{"compound": "MoTi₃C₂Si₂", "space_group": "Pmm2, no. 25", "method": "SOGGA", "cell volume per atom [Å3/atom]": 13}
{"compound": "Hg₄S₂SeTe", "space_group": "C2/m, no. 12", "method": "DFT-PBEsol", "density of electronic states g(E) within roughly 0.2 eV on either side of the Fermi level [states/eV per atom]": 0.435}
{"compound": "Zr8CuAgGa2", "space_group": "P422", "method": "PET-OMat-S (machine-learned potential)", "cell volume per atom [Å3/atom]": 20}
{"compound": "ScSbSe3", "space_group": "P21/m", "method": "DFT-PBEsol", "wavenumber of the lowest-lying optical phonon at the Brillouin zone centre (negative if imaginary) [cm⁻¹]": 45.63}
{"compound": "AgSnGaF₆", "space_group": "P312, no. 149", "system": "-3% biaxial (112̄0) strain at constant perpendicular cell length", "method": "DFT-PBEsol", "elastic strain energy [meV per atom]": 11.32, "average in-plane normal stress (+ tensile, − compressive) [GPa]": -4.143}
{"compound": "ZnSe (zinc monoselenide)", "space_group": "P3m1, no. 156", "system": "+3% biaxial (0001) strain at constant perpendicular cell length", "method": "r2SCANh", "calculated minimum direct band gap [eV]": 2.165, "experimental value": "unstrained ZnSe (cubic, F-43m): band gap 2.8 eV"}
{"compound": "SnZnSe₂", "space_group": "R3m, no. 160", "method": "vdW-DF2", "bulk modulus K [GPa]": 20}
{"compound": "B7P4Sb3", "space_group": "R3m", "method": "PBEsol+D3", "remark": "doubtful: the gap is so narrow that the bands may be crossed or inverted", "calculated minimum direct band gap [eV]": 1.113}
{"compound": "RbHI₂", "space_group": "I4/mcm, no. 140", "method": "PBEsol+D3(BJ)", "m_e* [mₑ]": 0.72}
{"compound": "Cd₂Hg₂SeTe₃", "space_group": "P3m1, no. 156", "method": "DFT (r2SCAN)", "wavenumber of the lowest-lying optical phonon at the Brillouin zone centre (negative if imaginary) [cm⁻¹]": 18.40}
{"compound": "MgBeZn₂Se₄", "space_group": "R3m, no. 160", "method": "DFT-PBEsol", "elastic tensor component C13 [GPa]": 37.57, "elastic tensor component C33 [GPa]": 120.9, "elastic tensor component C44 [GPa]": 20.48, "Poisson's ratio (Voigt–Reuss–Hill average)": 0.318, "polycrystalline longitudinal sound velocity [km/s]": 4.592, "transverse wave speed c_T in a polycrystalline solid [km/s]": 2.373}
{"compound": "ScPd2In2", "space_group": "P-3m1", "method": "hybrid DFT (HSE06)", "density of electronic states g(E) within roughly 0.2 eV on either side of the Fermi level [states/eV per atom]": 0.287, "Voigt–Reuss–Hill shear modulus [GPa]": 40.88, "modulus of elasticity (Hill average) [GPa]": 108.5, "elastic tensor component C11 [GPa]": 151.3, "elastic tensor component C12 [GPa]": 69.05, "elastic tensor component C13 [GPa]": 73.03}
{"compound": "lithium niobate-type magnesium titanium trioxide", "system": "under uniaxial strain of -0.5% in the [0001] direction", "method": "DFT-PBEsol", "remark": "without LO-TO splitting", "ω_max(Γ) [cm⁻¹]": 782, "experimental value": "unstrained MgTiO3 (R-3): highest zone-centre phonon 714 cm⁻¹ (powder, 293 K, Raman spectroscopy)"}
{"compound": "BaO (baria)", "space_group": "P6₃/mmc, no. 194", "method": "DFT (r2SCAN)", "cell volume per atom [Å3/atom]": 25}
{"compound": "AgNi₂Au₂Sn", "space_group": "Imm2, no. 44", "method": "DFT (r2SCAN)", "average distance from Au to its 6 nearest neighbors [Å]": 2.643}
{"compound": "Ca₂Cd₃Se₄Te", "space_group": "Cm, no. 8", "method": "optB88-vdW", "cell volume per atom [Å3/atom]": 26}
{"compound": "NaLi₂Zr₃Rh₃Sn₃", "space_group": "Imm2, no. 44", "system": "at 12 GPa", "method": "DFT (r2SCAN)", "cell volume per atom [Å3/atom]": 16}
{"compound": "InGa₂AlO₆", "space_group": "R3̄, no. 148", "system": "at 10 GPa", "method": "DFT-PBEsol", "remark": "doubtful", "κ_L along the c axis at 300 K [W/(m K)]": 7.853}
{"compound": "MoRu₄Al₃", "space_group": "P4/mmm, no. 123", "method": "hybrid DFT (HSE06)", "density of electronic states g(E) within roughly 0.2 eV on either side of the Fermi level [states/eV per atom]": 0.228, "Voigt–Reuss–Hill shear modulus [GPa]": 135.3, "modulus of elasticity (Hill average) [GPa]": 344.8, "elastic tensor component C11 [GPa]": 441.1, "elastic tensor component C12 [GPa]": 167.3, "elastic tensor component C13 [GPa]": 154.0}
{"compound": "AgInI₄", "space_group": "I4̄, no. 82", "method": "DFT (r2SCAN)", "remark": "without LO-TO splitting", "ω_max(Γ) [cm⁻¹]": 176}
{"compound": "FeCr₂S₄ (iron thiochromite)", "space_group": "C2/m, no. 12", "system": "biaxially strained by -0.8% in the (001) plane", "method": "DFT (r2SCAN)", "longest S–neighbour distance in the first coordination sphere [Å]": 2.427, "(001) out-of-plane strain [%]": 0.326}
{"compound": "VRuIrGa", "space_group": "F4̄3m, no. 216", "system": "at 3 GPa", "method": "r2SCAN+rVV10", "calculated band gap E_g [eV]": 0.0}
{"compound": "Be₂CdSSe₂", "space_group": "Cmc2₁, no. 36", "system": "keeping the Be₂ZnSSe₂ lattice", "method": "hybrid DFT (HSE06)", "calculated minimum direct band gap [eV]": 3.855}
{"compound": "Re4S3Se5", "space_group": "P3m1", "method": "rev-vdW-DF2", "remark": "doubtful: it relaxed to a cell whose proportions differ from the given one's by over 8%", "density of electronic states g(E) within roughly 0.4 eV on either side of the Fermi level [states/eV per atom]": 0.769}
{"compound": "ordered Sn₀.₅Ge₀.₂₅Si₀.₂₅", "space_group": "P3m1, no. 156", "method": "hybrid DFT (HSE06)", "elastic tensor component C33 [GPa]": 133.9, "elastic tensor component C44 [GPa]": 31.41, "Poisson's ratio (Voigt–Reuss–Hill average)": 0.243, "calculated Vickers hardness (empirical relation) [GPa]": 5.394, "polycrystalline longitudinal sound velocity [km/s]": 4.576, "transverse wave speed c_T in a polycrystalline solid [km/s]": 2.666}
{"compound": "Cd₃HgSb₄As₄", "space_group": "R3m, no. 160", "system": "+4.5% biaxial (0001) strain at constant perpendicular cell length", "method": "DFT-PBEsol", "wavenumber of the lowest-lying optical phonon at the Brillouin zone centre (negative if imaginary) [cm⁻¹]": 29.88}
{"compound": "Fr₂ScInI₆", "space_group": "Fm3̄m, no. 225", "method": "DFT-PBEsol", "bulk modulus K [GPa]": 15}
{"compound": "LuMn₂Ge₂", "space_group": "Fmmm, no. 69", "method": "DFT (r2SCAN)", "remark": "doubtful", "cell volume per atom [Å3/atom]": 18}
{"compound": "TiV₅C₃", "space_group": "R3, no. 146", "method": "SevenNet-0 (machine-learned potential)", "remark": "without LO-TO splitting", "ω_max(Γ) [cm⁻¹]": 647}
{"compound": "BaMgPd₂Cd₂", "space_group": "P3̄m1, no. 164", "method": "AM05", "formation energy [eV/atom]": -0.4}
{"compound": "MgZn₂S₃", "space_group": "Cmc2₁, no. 36", "method": "DFT (r2SCAN)", "static dielectric constant ε_0": 8}
{"compound": "hcp elemental cadmium", "method": "optPBE-vdW", "ρλ figure of merit for c-axis transport [10⁻¹⁶ Ω m²]": 11.43}